{"formula": "orthorhombic MoAl", "sg": "Cmmm", "case": "with the lattice vectors of TaAl", "xc": "DFT-LDA", "calculated band-gap energy [eV]": 0.00}
{"formula": "H2GeMoO6", "sg": "R-3", "xc": "r2SCAN meta-GGA", "enthalpy of formation [eV/atom]": -1.34}
{"formula": "orthorhombic Ga₃AlAs₄", "sg": "Amm2", "case": "at 8 gigapascals", "xc": "r2SCAN meta-GGA", "reciprocal of the direction-averaged inverse hole effective mass [m0]": 0.190}
{"formula": "pyrochlore TaAgO₃", "sg": "Fd3̄m", "xc": "MACE-MPA-0 (machine-learned potential)", "enthalpy of formation [eV/atom]": -2.14}
{"formula": "NbW2MoS8", "sg": "P-6m2", "xc": "DFT (PBEsol)", "remark": "doubtful", "electronic DOS in a window of about ±0.4 eV centered on the Fermi energy [states/eV per atom]": 0.186}
{"formula": "face-centered cubic Co", "observed": "C12 = 160 GPa (298 K), C44 = 92 GPa (298 K), Poisson's ratio = 0.337 (β (fcc), 298 K); Co (P63/mmc): longitudinal speed of sound = 5.88 km/s (293 K), transverse speed of sound = 3000 m/s; Co (cubic close-packed (fcc), nanocrystalline, Fm-3m): ordered moment = 1.8 μB (film, 21.6 nm, for Co, 300 K, SQUID magnetometry)", "xc": "DFT (PBEsol)", "elastic modulus C12 [GPa]": 191.4, "elastic modulus C44 [GPa]": 161.9, "max. atomic spin moment ms [μB]": 1.613, "Poisson's ratio (Hill)": 0.293, "longitudinal wave speed cL in a polycrystal [km/s]": 6.409, "polycrystalline transverse sound velocity [km/s]": 3.470}
{"formula": "monoclinic TaNbCN", "sg": "Pm", "xc": "SevenNet-l3i5 (machine-learned potential)", "V/N [A^3/atom]": 11.4}
{"formula": "trigonal InGaP₂", "sg": "P3m1", "xc": "MACE-MPA-0 (machine-learned potential)", "enthalpy of formation [eV/atom]": -0.29}